First-principles data

Heusler ScNi2Sn (space group Fm-3m); RPBE; cell parameter a 6.328 Å [lab value: a = 6.228 Å (diffraction)]
tetragonal WSi2 (space group I4/mmm); RPBE; cell parameter a 3.2433 Å; lattice constant c 7.8982 Å [lab value: a = 3.2, c = 7.81 Å (C11b)]
wurtzite Ga0.75Sc0.25N containing 16.7 at.% boron relative to total cations, stress-free, Ga28Sc12B8N48 SQS supercell, one configuration; PBEsol (remark: not checked against measurements); a-axis lattice constant 3.175 Å; c 5.037 Å
wurtzite-type AlN with scandium on 25% of the cation sites, filling adjoining basal planes sequentially, fully relaxed Al36Sc12N48 supercell; r2SCAN; a-axis lattice constant 3.197 Å; c 5.135 Å
polar orthorhombic (Pca21) HfO2 with Gd on 6.25% of the cation sites and compensating vacancies on 1.56% of the O sites, (111) film at +1% biaxial strain, one quasi-random Hf30Gd2O63 cell; PBEsol (remark: not checked against measurements); a-axis lattice constant 5.265 Å; unit-cell edge b 5.058 Å; c 5.094 Å
w-Zn0.67Mg0.33O containing uncompensated V_O at 4.17% of the O sites, stress-free, Zn32Mg16O46 SQS supercell, one configuration; PBEsol (remark: not checked against measurements); a-axis lattice constant 3.226 Å; c 5.128 Å
perovskite SrTiO3 with 2 Gd substituting for Sr and 1 Sr vacancy per 8 formula units, lowest arrangement found, stress-free, space group Pmm2, pseudocubic axes a ≤ b ≤ c; PBEsol (remark: not checked against measurements); a-axis lattice constant 3.835 Å; cell parameter along the b axis 3.836 Å; lattice constant c 3.973 Å; V/f.u. 58.44 Å^3; mean interoctahedral B–X–B bond angle 161.2 degrees
beta-AlLi (space group Fd-3m, cubic); PBEsol; cell parameter a 6.319 Å [lab value: a = 6.37 Å (δ, cubic)]
Zn-Zr codoped zincblende AlN with 25% and 25% of the cations replaced, respectively, stress-free, Al24Zn12Zr12N48 SQS supercell, one configuration; r2SCAN+rVV10 (remark: not checked against measurements); a-axis lattice constant 4.570 Å
wurtzite Al0.83Sc0.17N containing 8.33 at.% gallium relative to total cations, stress-free, Al36Sc8Ga4N48 SQS supercell, one configuration; r2SCAN; a-axis lattice constant 3.188 Å; c 5.032 Å
Sr2TiO4 in the Ruddlesden-Popper structure with 1 substitutional Pb on the Sr sublattice per 4-formula-unit cell, stress-free, space group Cm, the ideal Ruddlesden-Popper cell's axes a ≤ b; r2SCAN+rVV10 (remark: not checked against measurements); a-axis lattice constant 3.877 Å; cell parameter along the b axis 3.884 Å; lattice constant c 12.599 Å; V/f.u. 94.86 Å^3; mean interoctahedral B–X–B bond angle 178.0 degrees; maximum lattice angle deviation from 90° 0.5 degrees
TiO2 in the anatase structure with Ti-site substitution of 1 Si per 8 f.u., P-42m film, (001) orientation, biaxial strain of -2%, a ≤ b along the ideal anatase axes; r2SCAN+rVV10 (remark: not checked against measurements; its symmetry isn't settled); a-axis lattice constant 3.657 Å; cell parameter along the b axis 3.657 Å; lattice constant c 9.725 Å; V/f.u. 32.51 Å^3